Simulation summary

When the (110) surface plane of hieratite (K₂SiF₆) (5.7 Å film) is calculated with HSE06@PBE, the IP is 10.06 eV. We ran PBE on the (110) surface plane of zinc-blende SiGe (space group F4̄3m, cubic) (9.9 Å film, hydrogen-capped) and found that its IP is 4.53 eV. We ran r2SCAN on the (112̄0) surface plane of trigonal SnSi₅ (space group P3m1, trigonal) (6.0 Å film, hydrogen-capped) and found that its IP is 4.97 eV. When the (010) surface plane of monoclinic In₂GaAl₃P₃As₃ (space group Cm, monoclinic) (6.1 Å film) is calculated with PBEsol+D3(BJ), the IP is 5.29 eV. We ran HSE06@PBE on the (101) surface plane of tetragonal YOCl (space group P4/nmm, tetragonal) (13.2 Å film) and found that its IP is 7.32 eV. We ran PBE+D3 on the (112̄0) surface plane of rhombohedral Cd₅STe₄ (space group R3m, rhombohedral) (9.2 Å film) and found that its IP is 5.42 eV. We ran HSE06 on an isolated sheet of rhombohedral GeBiSbTe₄ (space group R3m, rhombohedral) (1 layer) (remark: doubtful) and found that its IP is 5.28 eV. We ran optB88-vdW on the (100) surface plane of orthorhombic LiBiSeTe (space group Pmn2₁, orthorhombic) (4.5 Å film) and found that its IP is 4.98 eV. We ran PBEsol on the (100) surface of ScInO3 (space group C2/m) (17.3 Å film) and found that its IP is 6.72 eV. When the (001) surface plane of ferruccite (NaBF₄) (13.7 Å film) is calculated with PBEsol, the IP is 9.24 eV. When an isolated sheet of hexagonal MoSeTe (space group P6₃mc, hexagonal) (3 layers) is calculated with PBE+D3(BJ) (remark: doubtful), the IP is 5.44 eV. We ran PBE on the (110) surface of CuAlTe2 (space group I-42d) (10.8 Å film) and found that its IP is 5.04 eV. We ran PBE on the (112̄0) surface plane of rhombohedral Cd₂Hg₂ZnTe₅ (space group R3m, rhombohedral) (9.3 Å film) and found that its IP is 5.16 eV. When a neutral tellurium vacancy defect (VTe) (next to 2 Bi and 1 Sb) in a sheet of Bi₂Sb₂SeTe₅ (20-atom cell) is calculated with r2SCAN+rVV10 (remark: doubtful), the IP is 4.87 eV. We ran PBEsol on an isolated sheet of Sn₃SSe₅ (remark: doubtful) and found that its IP is 5.96 eV. When an isolated sheet of β-GaS (1 layer) is calculated with revPBE+D3(BJ), the IP is 6.13 eV. In the lab, GaS (P63/mmc) shows an ionisation energy of 6.5 eV (ultraviolet photoemission in ultrahigh vacuum). When the (100) surface plane of tetragonal MgCd₄S₄Te (space group I4̄m2, tetragonal) (8.6 Å film) is calculated with PBE, the IP is 5.27 eV. We ran PBE on the (010) surface plane of monoclinic GaAl₂As₂Sb (space group Cm, monoclinic) (6.3 Å film) and found that its IP is 5.11 eV. We ran rev-vdW-DF2 on an isolated sheet of orthorhombic Ge₂SSe (space group Pmc2₁, orthorhombic) (1 layer) and found that its IP is 4.81 eV. Measurements on Ge2SSe (alloy, Pnma) find an ionisation energy of 5.6 eV (XPS). When the (100) surface plane of orthorhombic AlSb (space group Cmcm, orthorhombic) (5.5 Å film) is calculated with r2SCAN, the IP is 5.11 eV. Measurements on AlSb (phase not stated) find an ionisation energy of 5.22 eV (photothreshold). When a sheet of 3R-MoS2 (space group R3m) (2 layers) is calculated with LDA (remark: doubtful), the IP is 5.56 eV. As measured, MoS2 (2H monolayer, P63/mmc) has an ionisation energy of 6.02 eV (monolayer, UPS). When the (001) surface of stishovite (SiO2) (space group P42/mnm) (8.1 Å film) is calculated with r2SCAN, the IP is 7.13 eV. Measurements on SiO2 (amorphous) find an ionisation energy of 9.4 eV. We ran HSE06@PBE on an isolated sheet of rhombohedral Ga₂TeSe (space group R3m, rhombohedral) (3 layers) (remark: doubtful) and found that its IP is 5.70 eV. We ran RPBE on the (110) surface plane of tetragonal PbSnTe₂ (space group P4/mmm, tetragonal) (16.2 Å film) and found that its IP is 4.06 eV.